First-principles data

GFN1-xTB (tight binding) run on B5P2As2Sb (Imm2) (remark: without LO-TO splitting) finished: top zone-centre optical mode = 753 cm⁻¹
PBE0@PBE run on bismuth oxide (P-3m1) finished: calculated minimum vertical band gap = 3.133 eV [measured: Bi2O3 (β, tetragonal, P-421c): band gap 2.58 eV]
DFT (PBEsol) run on PbSiCSn (Cm) finished: mass per unit volume = 7.327 g/cm³, mean distance to the closest neighbouring atom = 2.261 Å, lattice parameter a = 27.23 Å, b-axis lattice constant = 3.214 Å, c-axis length = 5.817 Å, conventional unit cell angle β = 102.1 degrees
TASK run on zinc-blende GaP (F-43m) finished: hole effective mass (harmonic mean over directions) = 0.244 m0 [measured: hole mass 0.67 m_e (sphalerite)]
r2SCAN meta-GGA run on cesium antimonide (Fm-3m), at 2 GPa finished: hole effective mass (harmonic mean over directions) = 0.706 m0
DFT (PBE) run on zinc sulfide (P3m1), -3.6% biaxial strain in the (0001) plane finished: cell volume per atom = 19.2 Å³/atom [measured: unstrained ZnS (4-layer polytype, P63mc): volume 19.81 Å³/atom (diffraction)]
PBE+D3(BJ) run on BiIn2SbTe6 (R3m) finished: formation energy = -0.21 eV/atom
LAK run on Bi2Ca2Ba (P-3m1) finished: hole effective mass (harmonic mean over directions) = 0.331 m0
DFT (PBEsol) run on In6P3As2Sb (P3m1), -1% biaxial strain in the (0001) plane finished: ε_zz (z normal to the (0001) plane) = 0.619 %
DFT (PBEsol) run on Ga2InN3 (C2/m) finished: cell volume per atom = 10.6 Å³/atom
PBE+U run on Ba3MnSb2O9 (C2/c) finished: maximum site-projected spin moment = 4.590 μ_B [measured: ordered moment 4.08 μB (for Mn, 2.3 K, powder neutron diffraction)]
r2SCAN meta-GGA run on MgZn2SSe2 (P3m1), on the lattice of CdZn2SSe2 finished: static dielectric constant = 8.7
PET-OMat-S (machine-learned potential) run on Ta5HfC6 (P-3m1), +1.2% uniaxial strain along [0001] finished: cell volume per atom = 11.5 Å³/atom
DFT (PBE) run on RhCo (R-3m), +1% uniaxial strain along [11-20] finished: c-axis length = 12.72 Å, mass per unit volume = 10.38 g/cm³, mean distance to the closest neighbouring atom = 2.616 Å, shortest center-to-vertex distance in the Rh coordination polyhedron = 2.616 Å, longest Rh–neighbour distance in the first coordination sphere = 2.675 Å, strain averaged over the two transverse directions = -0.262 %
DFT (PBEsol) run on Cd2SSe (P3m1) finished: cell volume per atom = 26.5 Å³/atom
r2SCAN meta-GGA run on TiWNb2O8 (Pm), +1.6% biaxial strain in the (001) plane finished: longest Ti–neighbour distance in the first coordination sphere = 2.019 Å, ε_zz (z normal to the (001) plane) = -2.054 %
r²SCAN+D3(BJ) run on Al3SnTiZr3 (Pm) finished: cell volume per atom = 18.8 Å³/atom
MACE-MPA-0 (machine-learned potential) run on HfZrO4 (P-4m2) finished: lowest q = 0 optical phonon frequency ν_opt (minus sign if imaginary) = 38.66 cm⁻¹
DFT (PBEsol) run on Sr2ZrHfO6 (Fm-3m) finished: cell volume per atom = 13.9 Å³/atom
optB88-vdW run on WMoO4 (P-6m2) finished: calculated minimum vertical band gap = 1.236 eV
SevenNet-0 (machine-learned potential) run on GaIn2Cu3Se6 (P-4m2) finished: lowest q = 0 optical phonon frequency ν_opt (minus sign if imaginary) = 31.34 cm⁻¹
DFT-LDA run on Pb7GeO8 (Cm) finished: cell volume per atom = 17.2 Å³/atom
DFT-LDA run on Ru2SrBaO6 (Imm2) finished: lattice parameter a = 5.508 Å, b-axis lattice constant = 7.783 Å, c-axis length = 5.548 Å, mass per unit volume = 7.304 g/cm³, mean distance to the closest neighbouring atom = 2.076 Å
DFT (PBEsol) run on ordered Cd0.5Zn0.5S (P3m1) (remark: doubtful) finished: static dielectric constant = 9.5